Computed values

| crystal | space group | method | mean atomic volume [A^3/atom] | expt. |
|---|---|---|---|---|
| manganese bismuth telluride (Bi2MnTe4) | R-3m, no. 166 | PBE+U | 34 | volume = 31.69 Å³/atom (diffraction) |
| B20 RuGe | - | revTPSS | 14 | - |
| Zr2Co | I4/mcm, no. 140 | optB88-vdW | 18 | volume = 18.62 Å³/atom (diffraction) |
| europium(II,III) sulfide (Eu3S4) | I-43d, no. 220 | revPBE+D3 | 21 | volume = 22.14 Å³/atom (diffraction) |